Computed values

r2SCAN+rVV10 predicts that Cs3As (caesium arsenide) (Fm-3m, No. 225) has a volume of 41.5 Å³/atom. In experiments on Cs3As (P63cm), the volume is 46.77 Å³/atom (293 K, diffraction). r²SCAN predicts that Cs5Au7As4 (P-3m1, No. 164) has a volume of 35.2 Å³/atom. r²SCAN gives SrPt3Be2 (P6/mmm, No. 191) a volume of 15.6 Å³/atom. r²SCAN predicts that Rb2Os2O9 (R-3m, No. 166) has a volume of 20.6 Å³/atom.